{"compound": "LaSF", "space_group": "P4/nmm", "lab value": "volume 19.09 Å³/atom (diffraction)", "method": "r²SCAN+rVV10", "cell volume per atom [Å³ per atom]": 18.9}